We ran r2SCAN on YCu9Ga2 (space group I41/amd) and found that its formation energy is -0.2 eV per atom.
We ran r²SCAN+U+rVV10 on K2TlMnCl8 (space group No. 2) and found that its formation energy is -1.5 eV per atom.
When TiNiBi (space group No. 51) is calculated with r²SCAN+rVV10, the formation energy is -0.3 eV per atom.
When SrGaC (space group No. 12) is calculated with r2SCAN, the formation energy is -0.3 eV per atom.
We ran r2SCAN on ScMgPdPt (space group No. 99) and found that its formation energy is -1.0 eV per atom.
When Ag12Zn3Ga (space group P4/mmm) is calculated with r2SCAN, the formation energy is 0.0 eV per atom.
We ran r²SCAN+rVV10 on Cs4InAsCl12 (space group No. 123) and found that its formation energy is -1.7 eV per atom.
We ran r2SCAN on La2Rh3AgAs4 (space group P-4m2) and found that its formation energy is -1.0 eV per atom.
We ran r2SCAN on Mg2CuZn3 (space group No. 166) and found that its formation energy is -0.2 eV per atom.
When Ta3B4 (space group Immm) is calculated with r2SCAN, the formation energy is -0.8 eV per atom.
We ran r2SCAN on CeCuGe2 (space group No. 63) and found that its formation energy is -0.6 eV per atom.
When Cu9ZnAl2 (space group No. 123) is calculated with r2SCAN, the formation energy is -0.2 eV per atom.
We ran r²SCAN+U on CoPtRuO6 (space group No. 163) and found that its formation energy is -0.9 eV per atom.
We ran r²SCAN+rVV10 on Rb3SeI (space group No. 62) and found that its formation energy is -1.4 eV per atom.
When Ti4MnRh3 (space group No. 123) is calculated with r2SCAN, the formation energy is -0.7 eV per atom.
We ran r2SCAN on Ba2Ga3Sn (space group No. 69) and found that its formation energy is -0.6 eV per atom.
We ran r²SCAN+rVV10 on La4GeTeS2 (space group No. 10) and found that its formation energy is -2.0 eV per atom.
When Ca4RhAg (space group P4/mmm) is calculated with r2SCAN, the formation energy is -0.2 eV per atom.
When C14H8Br2S2 (space group No. 15) is calculated with r²SCAN+rVV10, the formation energy is 0.1 eV per atom.
When Ti4VAu3 (space group No. 123) is calculated with r2SCAN, the formation energy is -0.3 eV per atom.
We ran r²SCAN+rVV10 on Na3Ac2NpTe6 (space group No. 12) and found that its formation energy is -1.5 eV per atom.
When YZn6Ga2 (space group P4/mmm) is calculated with r2SCAN, the formation energy is -0.3 eV per atom.
Experimentally, CeSb (Fm-3m) has a formation enthalpy of -252 kJ/mol (calorimetry). When cerium antimonide (space group No. 123) is calculated with r²SCAN+rVV10, the formation energy is -1.1 eV per atom.
When Cs3Tb2YTe6 (space group No. 12) is calculated with r²SCAN+rVV10, the formation energy is -1.7 eV per atom.
We ran r2SCAN on Sc2CoNiGa4 (space group No. 38) and found that its formation energy is -0.6 eV per atom.
When Ba3PtZn3 (space group No. 12) is calculated with r2SCAN, the formation energy is -0.4 eV per atom.
We ran r²SCAN+rVV10 on (N2H5)(H2PO4) (space group P212121) and found that its formation energy is -1.1 eV per atom.
When nickel dicyanamide (space group No. 136) is calculated with r2SCAN, the formation energy is 0.3 eV per atom.
When Sc2Mn3Si4 (space group No. 14) is calculated with r2SCAN, the formation energy is -0.6 eV per atom.
We ran r2SCAN on YScGa6 (space group No. 123) and found that its formation energy is -0.5 eV per atom.
We ran r2SCAN on FePd2Pt6 (space group No. 136) and found that its formation energy is -0.2 eV per atom.
We ran r2SCAN on Hf3Fe8Al (space group R3m) and found that its formation energy is -0.2 eV per atom.